Computed values

compound & space group & case & functional & volume [Å³ per atom] & observed \\
\hline
monoclinic intermetallic Mo4W5 & C2/m & - & PBEsol & 15.6 & - \\
Na2NiCrF7 & Imma & -0.5% biaxial strain in the (001) plane & r²SCAN & 12.1 & unstrained Na2NiCrF7 (Imma): volume 12.37 Å³/atom (diffraction) \\